Task: estimate the r²SCAN result for the radium lead oxide RaPbO<sub>3</sub> (Pm-3m).
Answer: density 9.80 g/cm³, energy above competing phases -26 meV/atom, cohesive energy 4.41 eV/atom and states at Fermi level 0.12 per eV per atom

Q: What does r²SCAN+rVV10 give for K2NiF4-type Sr<sub>2</sub>SnO<sub>4</sub> (I4/mmm)?
A: The volume is 14.7 Å³/atom.

Task: estimate the r²SCAN+rVV10 result for intermetallic PdAl (P2<sub>1</sub>3).
Answer: magnetic moment 0.00 μB/atom

Q: What does PBEsol, harmonic give for the potassium sodium silver bromide KNa<sub>2</sub>AgBr<sub>4</sub> (I-4m2) (element: Ag)?
A: The lowest optical phonon at Γ (negative if imaginary) by PBEsol is -19 cm⁻¹, the highest phonon at Γ without the LO shift by PBEsol is 194 cm⁻¹, the lowest phonon among the waves that double the cell (negative if imaginary) by PBEsol is -23 cm⁻¹, the most imaginary phonon (negative, or 0 if there is none) by PBEsol is -23 cm⁻¹ and the top of the phonon spectrum by PBEsol is 213 cm⁻¹.

Q: What does r²SCAN give for TbW4C4 (I4/m)?
A: The volume is 12.5 Å³/atom.

Q: What does HSE06 give for K<sub>2</sub>(ClF<sub>4</sub>)(HF<sub>2</sub>) (P-1)?
A: The calculated least direct gap is 6.12 eV and the density is 2.15 g/cm³.

Q: What does r²SCAN+rVV10 give for Ba<sub>3</sub>B<sub>2</sub>C<sub>4</sub>N<sub>4</sub> (C2/m)?
A: The static dielectric constant is 12.8.

Q: What does r²SCAN+rVV10 give for Cs<sub>3</sub>BaSbTe (P3m1)?
A: The formation energy is -1.10 eV/atom.

Task: estimate the PBEsol result for the aluminum titanium nitride AlTi<sub>2</sub>N<sub>3</sub> (I4/mmm).
Answer: resistivity at 300 K of a square wire 8 nm wide 19.9 μΩ cm

Task: estimate the r²SCAN result for the cesium lanthanum tungsten oxide CsLaW<sub>2</sub>O<sub>8</sub> (R-3).
Answer: density 5.32 g/cm³, energy above competing phases 61 meV/atom and cohesive energy 6.31 eV/atom

Q: What does HSE06 give for the potassium tantalum tungsten nitride KTaWN<sub>4</sub> (I-4)?
A: The calculated least direct gap is 2.82 eV, the density is 5.20 g/cm³ and the energy above competing phases is 35 meV/atom.

Task: estimate the r²SCAN+rVV10, at 0 K, by one route result for Nb<sub>4</sub>O<sub>9</sub>I<sub>2</sub> (Imm2).
Answer: spontaneous polarisation 42.8 μC/cm²

Measurements on SbSI (Pnma) find a volume of 29.73 Å³/atom (diffraction).
Task: estimate the r²SCAN+rVV10 result for SbSI (F-43m).
Answer: volume 34.7 Å³/atom

Q: What does r²SCAN, of the electrons alone, at long wavelengths give for V4WO13 (Pm)?
A: The refractive index is 2.279 and the birefringence is 0.441.

Q: What does r²SCAN give for Au3TaTe4 (P-43m)?
A: The formation energy is -0.25 eV/atom.

Task: estimate the r²SCAN+rVV10 result for Sr3Sc2O5Cl2 (I4/mmm).
Answer: formation energy -3.44 eV/atom